Calculated properties

Crystal & Space group & System & Functional & Remark & Maximum local spin moment [μ_B] & measured \\
\hline
tetragonal CaOsO4 & I41/a & - & AM05 & - & 0.582 & - \\
orthorhombic CuCrO2 & Cmcm & at 1.5 GPa & AM05+U & - & 2.939 & CuCrO2 (R-3m): ordered moment 2.8 μB (for Cr, give or take 0.2, the largest moment of an elliptical helix, at 5 K, by neutron diffraction, on a single crystal) \\
tetragonal Rb2MnI5Br & I4mm & - & MS-PBEl & - & 3.368 & - \\
monoclinic Mn2HgSeTe2 & Cm & - & HSE06 & not the ground state & 4.621 & - \\
CuSiSO2 & Pmc21 & at 2 GPa & vdW-DF-C09 & doubtful: the run may have ended in a false, metastable or unconverged electronic or spin state & 0.000 & - \\
tetragonal MnAl2Te4 & I-42m & - & mTASK & - & 4.592 & - \\
tetragonal IrCoNi2Si2 & P4mm & - & HSE06 & - & 1.764 & - \\
triclinic CuGeF6 & P-1 & - & r²SCAN & - & 0.819 & - \\